Computed values

Formula  Symmetry  Case  Functional  Remark  Conduction band minimum below the vacuum level [eV]  experiment
monoclinic ordered YSc1.5Al0.5N3(010) slab  C2/m  film thickness 14.6 Å  B3LYP  -  1.62  -
trigonal ordered Cd0.5Hg0.5S(11-20) slab  P3m1  film thickness 6.3 Å  r2SCAN  -  4.24  -
tetragonal ordered Sr0.5Ca0.5TiO3(100) slab  I-42m  film thickness 10.8 Å  PBEsol  -  3.69  -
ZrO2  -  slab model of the (010) surface, roughly 8 Å in thickness, outermost Zr sites occupied by Hf  PBEsol  -  1.87  -
ordered Al0.5Ga0.5Te  -  nanosheet  LDA  -  3.94  -
trigonal Cd3Se2Te(11-20) slab  P3m1  film thickness 8.8 Å  LDA  -  4.52  -
WMo2S6  -  neutral S vacancy in a sheet, supercell size: 36 atoms  PBEsol  -  4.67  -
cubic CdTe(110) slab  -  film thickness 9.4 Å  LDA  -  4.10  CdTe (F-43m): electron affinity 4.28 eV (p-type)
monoclinic ordered Ge0.5Si0.5O2(001) slab  P2/c  film thickness 9.3 Å  vdW-DF-C09  -  4.43  -
rock-salt CsCl(001) slab  -  film thickness 13.8 Å  PBE  -  1.14  -
monoclinic MgMnS2(010) slab  Cm  film thickness 7.3 Å  PBE  not the ground state  4.46  -
zinc-blende GaP  F-43m  (110) surface, 7.7 Å film  PBEsol+D3(BJ)  -  4.26  electron affinity 3.74 eV ((110) face, photoemission ionisation energy less the band gap)